formula, symmetry, system, method, remark, result, measured
Y4Au5In, P4/mmm, "(110) surface, 7.5 Å film", HSE03, doubtful, electronic DOS in a window of about ±0.2 eV centered on the Fermi energy 0.572 states/eV per atom, -
CoPtNi2Si5, P3m1, -, r2SCAN+SOC, -, electronic DOS in a window of about ±0.4 eV centered on the Fermi energy 0.357 states/eV per atom, -
Ti2Ga, Cmcm, "(001) surface, 11.3 Å film", HSE, -, calculated E_g 0.0 eV, -
In₇RuSb₈, "Fmm2, No. 42", close pair, HSE, doubtful, calculated largest energy gap near the Fermi level 0.520 eV; calculated gap between the highest occupied and lowest unoccupied levels 0.520 eV, -
VIr3, Pm-3m, "W substituting for Ir, 1 in 24", r²SCAN, -, electronic DOS in a window of about ±0.4 eV centered on the Fermi energy 0.612 states/eV per atom, -
Ti₃VCo₄, "P4/mmm, No. 123", -, v2-sregTM, -, magnetic moment 0.6 μ_B/atom, -
Ga₂AlN₃, "Pm, No. 6", "In-for-Al substitution (InAl) (site 2 of 2), 1 in 8", r²SCAN, -, energy of substitution 3.4 eV, -
ZnInNO, "Pmc2₁, No. 26", -, r2SCAN+D3(BJ), doubtful: it includes the strain energy of another functional's geometry, formation energy -0.9 eV per atom, -
ZrIrCu, "Cmcm, No. 63", "(100)-oriented surface, 8.4 Å film", HSE03, -, electronic DOS in a window of about ±0.2 eV centered on the Fermi energy 0.511 states/eV per atom, -
Fe₂CoPt, "P6̄m2, No. 187", "Al-for-Pt substitution (AlPt), 11.1% Al", GGA-PBEsol, -, electronic DOS in a window of about ±0.4 eV centered on the Fermi energy 1.164 states/eV per atom; DOS spin polarization near E_F -46.73 %; net μ_spin per cell 63.64 μ_B; maximum site-projected spin moment 2.645 μ_B, -
BaMg6Ag2, P4/mmm, -, r2SCAN+SOC, -, electronic DOS in a window of about ±0.4 eV centered on the Fermi energy 0.472 states/eV per atom, -
NiGa2Al, P21/m, -, r²SCAN, -, electronic DOS in a window of about ±0.4 eV centered on the Fermi energy 0.248 states/eV per atom, -
Pt₂PdSi₄, "R3̄m, No. 166", "neutral vacancy on the Si sublattice (VSi) (6-fold site), 28-atom cell, from the pure elements", MACE-MPA-0 (machine-learned potential), -, formation energy 0.9 eV, -
SrLuCuSe₃, "Cmcm, No. 63", "Zr-for-Lu substitution (ZrLu), 1 in 6", PBE0-1/3, doubtful, calculated largest energy gap near the Fermi level 2.058 eV, -
Ir2InO6, P-31m, "(11-20) surface, 5.1 Å film", GGA-PBEsol, doubtful, workfunction 5.8 eV, -
Hf₃C₂Sn MAX phase, -, "neutral vacancy on the Sn sublattice (VSn), 36-atom cell, from the pure elements", r2SCAN+SOC, doubtful: it includes the strain energy of another functional's geometry, formation energy 2.5 eV, -
KP, "P2₁2₁2₁, No. 19", "(100)-oriented surface, 6.0 Å film", MS-PBEl, -, EA 1.5 eV, -
In₅P₄Sb, "I4̄m2, No. 119", -, GGA-PBEsol, -, arithmetic mean of the Voigt and Reuss shear moduli 28.41 GPa; aggregate Young's modulus Y (VRH) 73.64 GPa; elastic modulus C11 104.3 GPa; elastic modulus C12 29.76 GPa; elastic modulus C13 47.47 GPa, -
scheelite-type NdAsO₄, -, -, GGA-PBEsol, -, maximum site-projected spin moment 2.907 μ_B, -
ZrCoZn4, Pmma, "neutral Zn-on-Co antisite, 24-atom cell", MS-PBEl, -, electronic DOS in a window of about ±0.4 eV centered on the Fermi energy 0.460 states/eV per atom, -
V₂RhGa, "I4/mmm, No. 139", -, HSE12s, -, electronic DOS in a window of about ±0.4 eV centered on the Fermi energy 0.409 states/eV per atom, -
Ti₅Ge₃, "P6₃/mcm, No. 193", -, HSE03, -, electronic DOS in a window of about ±0.4 eV centered on the Fermi energy 0.491 states/eV per atom, -
cubic SrRuO3, Pm-3m, -, HSE, -, atomic volume 12 Å³ per atom, SrRuO3 (Pnma): volume 12.08 Å³/atom (diffraction)
Rb₂PdI₆, "Fm3̄m, No. 225", "Ba-for-Rb substitution (BaRb), 1 in 8", HSE, doubtful, energy of substitution -2.5 eV, -